Computed values

Crystal, Space group, Functional, Lattice parameter a [angstrom], c [angstrom], measured
K3YV2O8, P-3m1, DFT-r2SCAN, 5.922, 7.526, "a = 5.889, c = 7.63 Å (293 K, diffraction)"